Benchmark for Na6MnCl8 (Fm-3m)

### Lattice constant a
| source | value | notes |
|---|---|---|
| PBEsol | 11.15 Å | calculated |
| PBE | 11.32 Å | calculated |
| experiment | 11.227 Å | Mg6MnO8 type, powder, 300 K, X-ray and neutron diffraction |

### Volume
| source | value | notes |
|---|---|---|
| r2SCAN | 23.18 Å³/atom | calculated |
| r2SCAN+rVV10 | 22.61 Å³/atom | calculated |
| PBE | 24.23 Å³/atom | calculated |
| MACE-MPA-0 (machine-learned potential) | 24.4 Å³/atom | calculated |
| LDA | 21.57 Å³/atom | calculated |
| r2SCAN+U | 23.23 Å³/atom | calculated |
| PET-OMat-S (machine-learned potential) | 24.23 Å³/atom | calculated |
| PBEsol | 23.08 Å³/atom | calculated |
| experiment | 23.59 Å³/atom | diffraction |

### Highest zone-center phonon (calculated without LO-TO splitting)
| source | value | notes |
|---|---|---|
| r2SCAN+U | 227 cm⁻¹ | calculated |
| experiment | 208 cm⁻¹ | powder, Raman |